Calculated properties

With r²SCAN, we obtain for Ag4TiSiTe6 (Cm) a V/N of 30.9 Å^3/atom. Calculations on the cesium sodium silver oxide CsNa₂AgO₂ (Fmmm, No. 69) with MACE-MPA-0+D3(BJ) (machine-learned potential) yield a V/N of 18.8 Å^3/atom. With r2SCAN+D3(BJ), we obtain for TiTaTe (P4/nmm) a V/N of 20.9 Å^3/atom. Calculations on MnCuPt8Pd6 (Cmmm) with PBEsol yield a V/N of 14.5 Å^3/atom. Calculations on intermetallic RhZn₂Ga (P6₃/mmc, No. 194) with PBEsol yield a V/N of 14.9 Å^3/atom. With HSE06, we obtain for BrClCs₂F₁₂ (R3̄, No. 148) a V/N of 18.7 Å^3/atom. Calculations on the rubidium lithium copper arsenide RbLiCuAs (P2₁/m, No. 11) with PET-MAD-S 1.6 (machine-learned potential) yield a V/N of 25.4 Å^3/atom. With HISS, we obtain for the titanium nitride Ti₄N (Pm3̄m, No. 221) a V/N of 14.1 Å^3/atom. Calculations on S₅TeZn₆ (P31m, No. 157) with PBEsol yield a V/N of 20.5 Å^3/atom. Calculations on U2Ni2Sn (P4/mbm) with MACE-MPA-0 (machine-learned potential) yield a V/N of 18.8 Å^3/atom. Calculations on the sodium uranium iodide Na₂UI₆ (R3̄, No. 148) with PET-OMat-S+D3(BJ) (machine-learned potential) yield a V/N of 38.6 Å^3/atom. Calculations on intermetallic Pd₅Au (C2/m, No. 12) with PBEsol yield a V/N of 14.9 Å^3/atom. Experimentally, Cu3Sn (Cmcm) has a volume of 14.29 Å³/atom (293 K, diffraction). With PET-OMat-S (machine-learned potential), we obtain for intermetallic Cu₃Sn (P6₃/mmc, No. 194) a V/N of 14.5 Å^3/atom. With GFN1-xTB (tight binding), we obtain for ordered Bi₂Te₂Se₀.₅S₀.₅ (P2/m, No. 10) (remark: doubtful: it relaxed to a cell whose proportions differ from the given one's by over 8%) a V/N of 27.8 Å^3/atom. With r²SCAN, we obtain for intermetallic TiGa (I4₁/amd, No. 141) a V/N of 16.3 Å^3/atom. Calculations on the lanthanum lead oxide LaPbO (P4/nmm, No. 129) with PBEsol yield a V/N of 23.5 Å^3/atom. With PET-MAD-S 1.6 (machine-learned potential), we obtain for C₃LuNY₇ (R3m, No. 160) a V/N of 22.5 Å^3/atom. With PET-OMAD-S (machine-learned potential), we obtain for intermetallic AgCu₄Zn₅ (P4/mmm, No. 123) a V/N of 12.9 Å^3/atom. Calculations on intermetallic Nb₄W₃ (R3̄m, No. 166) with r²SCAN yield a V/N of 16.9 Å^3/atom. With PET-MAD-S 1.6 (machine-learned potential), we obtain for AlGaSSe₂ (Cc, No. 9) a V/N of 24.3 Å^3/atom. Calculations on Mg8Zn2S8TeSe (Cm) with MACE-MPA-0 (machine-learned potential) yield a V/N of 23.9 Å^3/atom. With PET-MAD-S 1.6 (machine-learned potential), we obtain for ordered Cs₀.₂₅Rb₀.₇₅F₂ (Immm, No. 71) a V/N of 19.8 Å^3/atom. With EAM (force field), we obtain for intermetallic TaTi₅WCo₅ (Imm2, No. 44) a V/N of 14.8 Å^3/atom. With r2SCAN+D3(BJ), we obtain for the hafnium vanadium nitride Hf₃VN₄ (Pm3̄m, No. 221) (remark: not the ground state) a V/N of 11.1 Å^3/atom.